{"formula": "tetragonal WSi2", "sg": "I4/mmm", "case": "(001) surface, 7.8 Å film", "xc": "AM05", "density of states within about 0.2 eV of the Fermi level [states/eV per atom]": 0.614}
{"formula": "zinc blende CuI(110)", "case": "slab thickness = 19.0 Å", "xc": "HSEsol", "calculated band gap [eV]": 2.7, "observed": "bulk CuI (zincblende, F-43m): band gap = 3.1 eV"}
{"formula": "Ir1 S1 Sb1(100)", "sg": "Pmn21", "case": "slab thickness = 5.8 Å", "xc": "revPBE", "work function [eV]": 4.6}
{"formula": "Cd1 Pb1 Te2", "sg": "R3m", "case": "atomically thin sheet, 1 ML", "xc": "PBE+D3(BJ)", "remark": "doubtful", "electron affinity [eV]": 4.4}
{"formula": "ZnSnN2", "sg": "P-6m2", "case": "neutral N vacancy (next to 2 Sn and 3 Zn), 32-atom cell, from the pure elements", "xc": "PBEsol", "formation energy [eV]": 0.4}
{"formula": "zinc blende TaC", "xc": "LDA", "density of states within about 0.2 eV of the Fermi level [states/eV per atom]": 0.379, "mean Fermi velocity [10⁵ m/s]": 6.667}
{"formula": "3R-MoTe2", "case": "atomically thin sheet, 3 ML", "xc": "HSE06@PBE", "calculated smallest direct gap [eV]": 1.448, "observed": "bulk MoTe2 (P63/mmc): smallest direct gap = 1.06 eV (spectroscopic ellipsometry)"}
{"formula": "ordered AlSe0.5S0.5", "sg": "R3m", "case": "atomically thin sheet, 2 ML", "xc": "PBEsol", "calculated smallest direct gap [eV]": 2.443}
{"formula": "Ga1 P1(110)", "case": "slab thickness = 17.3 Å", "xc": "HSE06@PBE", "ionization potential [eV]": 5.7, "observed": "ionisation energy = 6.01 eV ((110) face)"}
{"formula": "In2 N7 Sc5", "sg": "C2/m", "case": "V_N (q = 0) (next to 1 In and 5 Sc), 42-atom supercell, elemental reference states", "xc": "r2SCAN", "formation energy [eV]": 3.4}
{"formula": "Ni1 W1(110)", "sg": "P4/mmm", "case": "slab thickness = 11.2 Å", "xc": "SevenNet-0 (machine-learned potential)", "surface energy [J/m²]": 2.9}
{"formula": "CaF2-type NiSi2(111)", "case": "slab thickness = 12.4 Å", "xc": "PBE", "surface energy [J/m²]": 1.0}